DFT results

## TiO(SeO₃) [P2₁/c]
HSE06 results
average volume per atom: 13.1 Å3/atom

## BiAs [R3m]
vdW-DF-cx results
average volume per atom: 27.4 Å3/atom

## ScS [P6̄m2]
r2SCAN results
average volume per atom: 18.2 Å3/atom
lab value: ScS (Fm-3m): volume 17.23 Å³/atom (diffraction)

## RaBaZnN₂ [P4/mmm]
r2SCAN+rVV10 results
average volume per atom: 23.1 Å3/atom